As measured, BPO4 (I-4) has a volume of 10.38 Å³/atom (diffraction). According to HSE06, cristobalite-type BPO4 (I-4) has a volume per atom of 11 Å^3/atom. At the r²SCAN level, Cs1 Ga4 Sb2 Sc2 Si10 Zr14 (Cmmm) shows a signed distance to the hull of all other phases (positive above) of 30 meV/atom, a cohesive energy of 5.49 eV atom⁻¹ and a total DOS at the Fermi energy of 0.43 per eV per atom.